Calculated properties

PET-OMat-S (machine-learned potential) gives Mg3CdN2I2 (space group Cmm2) (+1.6% uniaxial strain parallel to [010]) a cell volume per atom of 23.2 A^3/atom.
Experiment gives unstrained CrNiAs (P-62m) a volume of 13.09 Å³/atom (diffraction). LDA predicts that CrNiAs (space group P-62m) (-0.75% uniaxial strain along [11-20]) has a cell volume per atom of 11.9 A^3/atom.
r2SCAN predicts that Sr2HfTiO6 (space group P4/mmm) (at p = 12 GPa) has a cell volume per atom of 12.2 A^3/atom.
PET-OMat-S (machine-learned potential) predicts that TaWMo2C4 (space group P-6m2) (-3% uniaxial strain along [1-100]) has a cell volume per atom of 12.3 A^3/atom.
PBEsol gives TiSiC2 (space group P63mc) a cell volume per atom of 11.6 A^3/atom.
PET-MAD-S 1.6 (machine-learned potential) predicts that ilmenite-type ZnTiO3 (space group R-3) (+2.4% uniaxial strain along [11-20]) has a cell volume per atom of 10.4 A^3/atom.
PBEsol predicts that HfWV2Si4 (space group Pm) has a cell volume per atom of 14.2 A^3/atom.
SevenNet-0 (machine-learned potential) gives La2PbTiO6 (space group R-3) a cell volume per atom of 15.4 A^3/atom.
In experiments on Li2ZnGe (F-43m), the volume is 14.28 Å³/atom (diffraction). MACE-MPA-0 (machine-learned potential) predicts that Li2ZnGe (space group F-43m) has a cell volume per atom of 14.6 A^3/atom.
PET-OMAD-S (machine-learned potential) predicts that Au2Ge (space group P63/mmc) has a cell volume per atom of 17.5 A^3/atom.
Experiment gives BAs (F-43m) a volume of 13.63 Å³/atom (diffraction). optB88-vdW predicts that c-BAs has a cell volume per atom of 14.4 A^3/atom.
Measurements on SiO2 (P3221) find a volume of 12.56 Å³/atom (diffraction). PBEsol gives SiO2 (space group C2) a cell volume per atom of 17.4 A^3/atom.